DFT results

PtPdSbP (P3m1) by PBE → mean atomic volume 19.2 A^3/atom
AlB3P4 (Imm2) by GFN1-xTB (tight binding) (remark: doubtful: it relaxed to a cell whose proportions differ from the given one's by over 8%) → mean atomic volume 19.2 A^3/atom
RuZrSr2O6 (P4/mmm), external pressure of 10 GPa by MACE-MPA-0 (machine-learned potential) → mean atomic volume 13.0 A^3/atom
Co2GeSi (P4/mmm) by MACE-MPA-0 (machine-learned potential) → mean atomic volume 11.3 A^3/atom
Co2Ge (Pnma) by PET-OMat-S (machine-learned potential) → mean atomic volume 11.6 A^3/atom
MoW2Ta2 (I4mm), (001)-plane biaxial strain: +3% by EAM (force field) → mean atomic volume 17.1 A^3/atom
wurtzite AlSb by PET-MAD-S 1.6+D3(BJ) (machine-learned potential) → mean atomic volume 29.1 A^3/atom; vs experiment: AlSb (F-43m): volume = 28.86 Å³/atom (diffraction)
ordered Ge0.25Si0.75 (R3m), external pressure of 4 GPa by GFN1-xTB (tight binding) → mean atomic volume 21.6 A^3/atom
Ga2TeSe (R3m), -1% biaxial strain in the (0001) plane by LDA → mean atomic volume 25.9 A^3/atom
InLi2 (Cmcm) by LDA → mean atomic volume 17.1 A^3/atom
PdIrTi2Si4 (Pm) by r2SCAN → mean atomic volume 14.5 A^3/atom
Hf5CN4 (R-3m), -0.75% [1-100] uniaxial strain by PBE → mean atomic volume 11.8 A^3/atom
ordered Sn0.25Ge0.25Si0.5O2 (P1) by LDA → mean atomic volume 13.7 A^3/atom
SnSi3C2Ge2 (Pm), at 20 GPa by PBEsol → mean atomic volume 13.5 A^3/atom
Ga2Al2SbPAs2 (C2) by PBEsol → mean atomic volume 23.5 A^3/atom
Al2AsP (F-43m) by PET-OMAD-S (machine-learned potential) → mean atomic volume 21.6 A^3/atom